DFT results

Calculations on Co1 Cr1 O3 (space group #161) with DFT (PBE) (remark: not the ground state) yield a net magnetic moment of 0.0 μB/atom.
Calculations on CoPtCu2 (space group Pmmm) with WC yield a net magnetic moment of 0.5 μB/atom.
Calculations on P2 Se3 V3 (space group #189) with DFT-LDA yield a net magnetic moment of 0.3 μB/atom.
Calculations on IrRhCo2 (space group Cm) (-2% uniaxial strain along [010]) with optB86b-vdW yield a net magnetic moment of 0.5 μB/atom.
With vdW-DF-cx, we obtain for La2FeAlO6 (space group P4/mmm) (at 5 GPa) a net magnetic moment of 0.2 μB/atom.
With DFT (PBEsol), we obtain for Fe2PtCo (space group I4/mmm) (on the lattice of Fe2PtPd) a net magnetic moment of 1.9 μB/atom.
Calculations on Ba1 Fe2 O6 Sn1 (space group #146) with r2SCAN+rVV10 yield a net magnetic moment of 0.0 μB/atom.
Calculations on WVS3Se (space group P3m1) with DFT-LDA yield a net magnetic moment of 0.1 μB/atom.
Calculations on Cu2Sb-type MnAlGe (space group P4/nmm) with WC yield a net magnetic moment of 0.6 μB/atom. Experiment gives it a saturation moment per atom of 0.567 μB (Cu2Sb type, spontaneous moment).
Calculations on Cu1 Fe2 S4 (space group #227) (under 1.5 GPa pressure) with AM05 yield a net magnetic moment of 0.4 μB/atom.
Calculations on Fe1 Mn1 Pt2 (space group #47) with DFT (PBEsol) (remark: not the ground state) yield a net magnetic moment of 1.9 μB/atom.
Calculations on Ba1 Mn2 O7 Sb2 (space group #5) with r2SCAN meta-GGA yield a net magnetic moment of 0.7 μB/atom.
Calculations on L12 Pt3Fe (space group Pm-3m) with DFT-LDA (remark: not the ground state) yield a net magnetic moment of 1.1 μB/atom. In experiments on Fe0.25Pt0.75 (alloy, Fm-3m), the saturation moment per atom is 0.94 μB (4.2 K, magnetization).
With r2SCAN meta-GGA, we obtain for tetrairon nitride (space group #221) a net magnetic moment of 2.1 μB/atom. When it is measured, the saturation moment per atom is 1.8 μB.
Calculations on Fe1 I1 In1 P1 (space group #99) with SCAN yield a net magnetic moment of 0.6 μB/atom.
Calculations on PFeNi2O6 (space group R3) with r2SCAN meta-GGA yield a net magnetic moment of 0.5 μB/atom.
With DFT (PBEsol), we obtain for SRO (space group #140) (ε_[100] = +2.4%, uniaxial) a net magnetic moment of 0.3 μB/atom. In the lab, unstrained SrRuO3 (perovskite) shows a saturation moment per atom of 0.32 μB (approximate, ground state).
Calculations on rhenium hexachloride (space group #148) (-3% strain along [0001], no Poisson relaxation) with DFT-LDA yield a net magnetic moment of 0.0 μB/atom.
With DFT (PBEsol), we obtain for Ag1 Co2 Pd1 (space group #187) a net magnetic moment of 1.0 μB/atom.
With DFT (PBE), we obtain for ordered CrCo2Ga0.75Al0.25 (space group #166) a net magnetic moment of 0.8 μB/atom.
With DFT (PBE), we obtain for Fe1 Ni1 O6 Sc2 (space group #146) a net magnetic moment of 0.2 μB/atom.
Calculations on B2 CoFe with DFT (PBE) yield a net magnetic moment of 2.3 μB/atom. Measurements on CoFe (Pm-3m) find a saturation moment per atom of 2.35 μB (CuZn type, 0 K, ordered state).
With DFT (PBEsol), we obtain for FePtNi (space group P3m1) (-1.5% biaxial strain in the (0001) plane, other dimensions held) a net magnetic moment of 1.2 μB/atom.
With DFT (PBE), we obtain for MnPtSe2 (space group P-3m1) a net magnetic moment of 0.0 μB/atom.
With PBE+U, we obtain for Au2 B2 Eu1 (space group #70) a net magnetic moment of 1.4 μB/atom.
With DFT (PBE), we obtain for Cs4MnAs2Cl12 (space group R-3m) (-0.75% uniaxial strain along [1-100]) a net magnetic moment of 0.3 μB/atom.
With WC, we obtain for layered LiNiO2 (space group R-3m) (+3.6% biaxial strain in the (0001) plane) a net magnetic moment of 0.2 μB/atom.
With DFT-LDA, we obtain for Au3 Co3 Sn2 (space group #160) a net magnetic moment of 0.4 μB/atom.
Calculations on B6 Ca2 Ni21 (space group #225) with DFT (PBE) yield a net magnetic moment of 0.0 μB/atom.
Calculations on Cl6 Ni1 Ti1 (space group #146) ((0001) in-plane biaxial strain of +1.5%) with revPBE yield a net magnetic moment of 0.2 μB/atom.
Calculations on C1 In2 Mn6 N1 (space group #123) with DFT (PBE) yield a net magnetic moment of 0.8 μB/atom.
With r2SCAN meta-GGA, we obtain for RbNiZrF7 (space group Cmcm) a net magnetic moment of 0.2 μB/atom.